DFT results

cyclododecasulfur (S), at 4.5 GPa; rev-vdW-DF2; directionally averaged hole effective mass (harmonic mean): 1.015 mₑ
tetragonal SrSnO3 (I4/mcm), +3% biaxial strain in the (001) plane; DFT-HSE06; unit-cell edge length a: 5.846 Å; unit-cell parameter c: 8.066 Å; mass per unit volume: 6.128 g/cm³; mean nearest-neighbour distance: 2.174 Å; shortest O–neighbor distance in the first coordination shell: 2.017 Å; maximum first-shell bond length around oxygen: 2.099 Å [observed: unstrained SrSnO3 (orthorhombic, Pnma): density = 6.56 g/cm³ (powder, X-ray density)]
ErPdAs2 (P4/nmm); HISS (remark: not the ground state); total magnetic moment per atom: 0.6 μB per atom
MgAl2GeN4 (I-42m); DFT-r2SCAN (remark: doubtful); directionally averaged hole effective mass (harmonic mean): 0.739 mₑ
V3B2 (P4/mbm), +0.8% biaxial strain in the (001) plane; DFT-PBEsol; refractive index n (λ = 589 nm): 3.549; refractive index n (λ = 193 nm): 1.401
CaO, -3.6% biaxial strain in the (110) plane; rigid-ion Morse (force field); E_strain: 26.70 meV atom⁻¹; mean in-plane stress σ_∥ (positive = tensile): -9.252 GPa
Cd2Mn2SSe3 (P1), -1.2% uniaxial strain along [001]; DFT-PBEsol; average volume per atom: 25 Å³ per atom
Mo4ZrN4 (I4/m); DFT-PBEsol; lowest optical phonon frequency at Γ (imaginary shown as negative): -68.41 1/cm
MgTl2SiTeSe3 (Cm); PET-OMat-S (machine-learned potential); average volume per atom: 30 Å³ per atom
HfTiSi (P4/nmm); PET-MAD-S 1.6 (machine-learned potential); average volume per atom: 17 Å³ per atom
In3AlP3As (Cm), -1.2% biaxial strain in the (010) plane; DFT-r2SCAN; electron effective mass: 0.11 mₑ
Al4B3P3As4 (R3m), -0.75% uniaxial strain along [0001]; DFT-r2SCAN; unit-cell edge length a: 3.679 Å; unit-cell parameter c: 64.14 Å; mass per unit volume: 3.531 g/cm³; mean nearest-neighbour distance: 2.190 Å; shortest P–neighbor distance in the first coordination shell: 2.206 Å; maximum first-shell bond length around phosphorus: 2.353 Å
Ni4AgPdSn8 (C2/m), -1% biaxial strain in the (001) plane; MACE-MPA-0 (machine-learned potential); E_strain: 1.499 meV atom⁻¹; mean in-plane stress σ_∥ (positive = tensile): -1.193 GPa
Al4Zr2C5 (R-3m), +1.5% uniaxial strain along [1-100]; DFT-r2SCAN; near-Fermi-level density of states (DOS, window half-width ≈ 0.4 eV): 0.151 states/eV per atom; E_strain: 2.841 meV atom⁻¹; axial stress under uniaxial loading (tensile positive): 5.095 GPa
delafossite CuInO2, +3.38% shear strain between [0001] and [11-20]; DFT-r2SCAN; E_strain: 0.922 meV atom⁻¹; shearing stress: 0.642 GPa
CSe2 (P42/mnm); GLLB-SC (remark: doubtful); directionally averaged hole effective mass (harmonic mean): 1.047 mₑ
Sc2GeO5 (C2/c); DFT-r2SCAN (remark: without LO-TO splitting); top zone-centre optical mode: 848 1/cm
PbCdF4 (P4/mmm); DFT-r2SCAN; average volume per atom: 15 Å³ per atom
half-Heusler LiInSn; DFT-PBEsol; average volume per atom: 25 Å³ per atom [observed: volume = 24.80 Å³/atom (diffraction)]
SnPbC2 (P3m1); r²SCAN+rVV10; formation enthalpy: 1.1 eV/atom
TiMoPt4Ag2 (P-4m2); DFT-r2SCAN; total magnetic moment per atom: 0.5 μB per atom
Zr3CrSe6 (R-3); DFT-r2SCAN; near-Fermi-level density of states (DOS, window half-width ≈ 0.2 eV): 0.391 states/eV per atom; spin polarization P close to the Fermi level: -3.44 %; highest spin moment of any atom: 3.804 μB
Ba2SrAu3In9 (Fmm2); DFT-r2SCAN; average volume per atom: 27 Å³ per atom
RhSn2 (Pnma), +5.4% shear strain between [001] and [100]; MACE-MPA-0 (machine-learned potential); E_strain: 6.011 meV atom⁻¹; shearing stress: 1.629 GPa